| compound | space group | experiment | theory | remark | E_form [eV atom⁻¹] |
|---|---|---|---|---|---|
| Ba2Mg2Sb3 | C2/m | - | r2SCAN meta-GGA | - | -1.0 |
| Ti3FeTe6 | R-3 | - | DFT-LDA | - | -0.6 |
| SrCaO4 | C2 | - | r2SCAN meta-GGA | - | -2.2 |
| Sc2AsBi | P4/mmm | - | DFT-LDA | - | -1.0 |
| L12 triiron aluminide | - | Fe3Al (Fm-3m): formation enthalpy = -78 kJ/mol (assessed experimental data) | RPA@PBEsol | doubtful: it includes the strain energy of another functional's geometry | -0.2 |
| TiWCN | R3m | - | SevenNet-0 (machine-learned potential) | doubtful: it relaxed to a cell whose proportions differ from the given one's by over 8% | -0.7 |
| NaZr3O6 | Cm | - | SevenNet-l3i5 (machine-learned potential) | - | -2.9 |
| CoSn8 | P-62m | - | r2SCAN meta-GGA | - | 0.2 |
| Au2InSb | P4/mmm | - | SevenNet-l3i5 (machine-learned potential) | - | -0.1 |
| Fe2Rh3Ge | P-3m1 | - | SevenNet-l3i5 (machine-learned potential) | - | -0.3 |
| MgZn2SSe2 | Imm2 | - | DFT (PBEsol) | - | -0.9 |
| RbAlSbH | P63mc | - | r2SCAN meta-GGA | - | -0.5 |